Calculations on TaNb3 (Fm-3m) with MACE-MPA-0 (machine-learned potential) yield a mean atomic volume of 18.3 Å^3/atom.

With GGA-PBEsol, we obtain for ordered Mg0.2Cd0.8Se (I-4m2) a mean atomic volume of 27.8 Å^3/atom.

Calculations on HfSiC2 (P3m1) with PET-OMAD-S (machine-learned potential) yield a mean atomic volume of 13.0 Å^3/atom.

With GGA-PBEsol, we obtain for ordered V6Cd0.5Hg0.5Ge (Fm-3) a mean atomic volume of 13.9 Å^3/atom.

Measurements on PdSi (Pnma) find a volume of 14.51 Å³/atom (diffraction). With PET-OMat-S (machine-learned potential), we obtain for MnP-type palladium monosilicide a mean atomic volume of 15.1 Å^3/atom.

Calculations on ordered Ga0.75In0.25N (Cm) with MACE-MPA-0 (machine-learned potential) yield a mean atomic volume of 12.6 Å^3/atom.

With AM05, we obtain for Pt4NiPdSi3 (Pm) a mean atomic volume of 13.6 Å^3/atom.

With r²SCAN, we obtain for ordered Sn0.25Si0.75 (C2/m) a mean atomic volume of 23.3 Å^3/atom.

With LDA, we obtain for ordered Ta0.5Nb0.5C (P4/mmm) a mean atomic volume of 10.8 Å^3/atom.

Calculations on ordered GaAs0.8Sb0.2 (Imm2) with GGA-PBEsol yield a mean atomic volume of 24.1 Å^3/atom.

Calculations on HfGeSi4N8 (I-4) with GGA-PBEsol yield a mean atomic volume of 10.7 Å^3/atom.

With LDA, we obtain for ordered Ba0.5Ca0.5TiO3 (P4/mmm) a mean atomic volume of 11.6 Å^3/atom.

Calculations on GaAl5P6 (Pmm2) with GGA-PBE yield a mean atomic volume of 20.9 Å^3/atom.

When TaN (P-6m2) is measured, the volume is 10.78 Å³/atom (diffraction). Calculations on WC-type tantalum mononitride with PET-OMAD-S (machine-learned potential) yield a mean atomic volume of 10.6 Å^3/atom.

With PET-OMat-S (machine-learned potential), we obtain for SiGe (Imm2) a mean atomic volume of 21.9 Å^3/atom.

Calculations on ordered Bi2S2.5Te0.5 (C2/m) with PET-OMat-S+D3(BJ) (machine-learned potential) yield a mean atomic volume of 27.0 Å^3/atom.

With SevenNet-0 (machine-learned potential), we obtain for ordered NiGe0.5Si0.5 (P2_1/m) a mean atomic volume of 12.9 Å^3/atom.

Measurements on CdSe (P63mc) find a volume of 28.05 Å³/atom (diffraction). With GGA-PBE, we obtain for sphalerite-type cadmium(II) selenide a mean atomic volume of 29.8 Å^3/atom.

As measured, GaAs (F-43m) has a volume of 22.59 Å³/atom (diffraction). With MACE-MPA-0+D3(BJ) (machine-learned potential), we obtain for ZB gallium(III) arsenide a mean atomic volume of 22.8 Å^3/atom.

Calculations on Si3Sn2C (P321) with r²SCAN yield a mean atomic volume of 20.1 Å^3/atom.

Calculations on SnGeSi10 (Pm) with r²SCAN yield a mean atomic volume of 21.3 Å^3/atom.

Calculations on ordered WSe1.5S0.5 (Cm) with rev-vdW-DF2 yield a mean atomic volume of 20.1 Å^3/atom.

As measured, HfSi (Pnma) has a volume of 16.97 Å³/atom (diffraction). Calculations on FeB-type hafnium monosilicide with PET-MAD-S 1.6 (machine-learned potential) yield a mean atomic volume of 16.9 Å^3/atom.

As measured, CuTi2S4 (Fd-3m) has a volume of 17.89 Å³/atom (293 K, diffraction). Calculations on thiospinel CuTi2S4 (Fd-3m) with AM05 yield a mean atomic volume of 17.4 Å^3/atom.